Calculated properties

Within PET-OMat-S (machine-learned potential), Fe4Co3Mn [Pmmm] is found to have an average volume per atom of 11.1 Å3/atom.
Ruddlesden-Popper Ca₃Ti₂O₇ (+1.5% (001) biaxial strain) was studied in PET-OMAD-S (machine-learned potential), where its energy relative to the unstrained structure equals 4.151 meV atom⁻¹ and its avg. in-plane stress (+ = tension) equals 3.667 GPa.
Within PET-OMat-S (machine-learned potential), Li₂MnGeSe₄ [I4̄2m] is found to have a bulk modulus B of 35 GPa.
Within r2SCAN+rVV10, HfZrSnTe₆ [P3m1] (-0.8% (112̄0) biaxial strain) is found to have a cell parameter a of 4.008 angstrom, a unit-cell parameter c of 20.18 angstrom, a ρ_calc of 6.787 g/cc, a mean NN distance of 2.904 angstrom, a d_min(Zr–first shell) of 2.906 angstrom and a longest Zr bond length in the first coordination shell of 2.916 angstrom.
HgCd₃S₃Te [P3m1] (using the HgZn₃S₃Te cell parameters) was studied in HSEsol, where its theoretical direct gap E_g,dir equals 0.223 eV.
Zr₂Ir₂SnAl [P6̄m2] was studied in HSE03, where its theoretical VBM–CBM gap equals 0.00 eV.
Within HSE06+D3, thiourea (CH4N2S) [Pnma] (+2.4% uniaxial strain along [001]) is found to have a theoretical direct gap E_g,dir of 4.699 eV.
Within r2SCAN+D4, C₂H₆Zn [P2₁/c] is found to have a m_e* of 1.06 m_e.
Within DFT (PBEsol), LaVS₄ [I4₁/a] is found to have an elastic stiffness constant C33 of 91.16 GPa, an elastic stiffness constant C44 of 18.29 GPa, a Poisson's ratio (Voigt–Reuss–Hill average) of 0.402, a longitudinal sound speed in the polycrystalline material of 4.710 km/s, a transverse sound velocity v_t of the polycrystalline aggregate of 1.905 km/s and a Debye temperature derived from elastic moduli of 226.4 K.
NdIrAs [I4₁md] was studied in SevenNet-l3i5 (machine-learned potential), where its lowest ω_opt(Γ) (< 0 if imaginary) equals 40.69 cm⁻¹.
Cu2HgSnSSe3 [Aem2] was studied in hybrid DFT (HSE06), where its N(E) within ~0.4 eV of E_F equals 0.051 states/eV per atom.
Mg3HfIr8 [P3m1] (on the lattice of Mg3HfCo8) was studied in hybrid DFT (HSE06), where its N(E) within ~0.4 eV of E_F equals 0.309 states/eV per atom.
TiNb₂Si₂ [P4/mbm] was studied in TPSS, where its N(E) within ~0.2 eV of E_F equals 0.282 states/eV per atom.
Co₄RuNi [P6̄m2] was studied in PBEsol+DMFT, where its largest local d moment surviving at long times in the paramagnet equals 0.795 μ_B, its instantaneous d-shell moment (maximum over sites) equals 1.619 μ_B and its QP mass enhancement equals 2.031.
Within DFT (PBEsol), Au₄Si [I4/m] is found to have a N(E) within ~0.2 eV of E_F of 0.296 states/eV per atom.
Within DFT (r2SCAN), Cu₂CrSiSe₄ [Pmn2₁] (+3.6% (100) biaxial strain) is found to have a cell parameter a of 7.732 angstrom, a unit-cell edge length b of 6.755 angstrom, a unit-cell parameter c of 6.795 angstrom, a ρ_calc of 4.894 g/cc, a mean NN distance of 2.369 angstrom and a d_min(Si–first shell) of 2.310 angstrom.
Ba₂Sc₂Sn₂O [I4/mmm] was studied in DFT (LDA), where its bulk modulus B equals 48 GPa.
Within RS-DDH, CH₄N₂O [P2₁2₁2] (pressure: 0.5 GPa) is found to have a theoretical VBM–CBM gap of 9.03 eV.
Within hybrid DFT (HSE06), LaNiO₆Cl [P312] (remark: not the ground state) is found to have a theoretical VBM–CBM gap of 3.45 eV.
In3AsS3 [P21/m] was studied in DFT (PBEsol), where its formation energy per atom equals -0.37 eV per atom.
Within hybrid DFT (HSE06), Sb3Te4 [P63/m] (on the lattice of Sb3Se4) is found to have a N(E) within ~0.4 eV of E_F of 0.393 states/eV per atom.
LaBi₂O₄I [P4/mmm] was studied in DFT (PBEsol), where its Hill shear modulus equals 36.31 GPa, its Young's modulus E in the Hill approximation equals 92.20 GPa, its elastic stiffness constant C11 equals 153.1 GPa, its elastic stiffness constant C12 equals 72.29 GPa and its elastic stiffness constant C13 equals 32.88 GPa.
CoRh4Ni2Cu [P4mm] was studied in DFT (r2SCAN) (remark: doubtful), where its bulk modulus B equals 218 GPa.
Within hybrid DFT (HSE06), Mg₂PbHg₄S₇ [R3m] is found to have a formation energy per atom of -0.59 eV per atom.
AgIn₂Cl₇ [R3̄m] was studied in DFT (r2SCAN), where its formation energy per atom equals -0.91 eV per atom.
double perovskite Sr₂NiWO₆ [I4/m] (uniaxially strained by +2% along [001]) was studied in mBJ, where its highest spin magnetic moment among all atomic sites equals 1.803 μ_B. In experiments on unstrained Sr2NiWO6 (tetragonal B-site ordered double perovskite, I4/m), the ordered moment is 1.9 μB (for Ni, 1.5 K, neutron powder diffraction).
C₇H₄BrNSe [P2₁] was studied in r2SCAN+D3(BJ)-ATM, where its m_e* equals 2.13 m_e.
Within rev-vdW-DF2, TaPtS2Se2 [Pm] is found to have a cell parameter a of 5.921 angstrom, a unit-cell edge length b of 3.521 angstrom, a unit-cell parameter c of 5.945 angstrom, a ρ_calc of 8.014 g/cc, a mean NN distance of 2.476 angstrom and a conventional unit cell angle β of 90.44 degrees.
Within PET-OMat-S (machine-learned potential), Cd₃Be₂Se₄Te [R3m] (uniaxially strained by +3% along [0001]) is found to have an average volume per atom of 26.0 Å3/atom.
Within optPBE-vdW, Y₂Zr₂S₇ [C2/m] (remark: doubtful) is found to have a m_e* of 1.49 m_e.
Within DFT (r2SCAN), KOsF₆ [R3̄] is found to have an absorption edge at α = 10 μm⁻¹ of 4.499 eV, a 589 nm reflectivity of 6.965 %, a n(589 nm) of 1.717, an Im(ñ) at 589 nm of 0.000, a n(193 nm) of 1.430 and an Im(ñ) at 193 nm of 0.171.
FeZn3O4 [Amm2] (spins up-up-down) was studied in DFT (PBEsol), where its N(E) within ~0.4 eV of E_F equals 0.367 states/eV per atom, its spin polarization near E_F equals -26.21 % and its highest spin magnetic moment among all atomic sites equals 3.514 μ_B.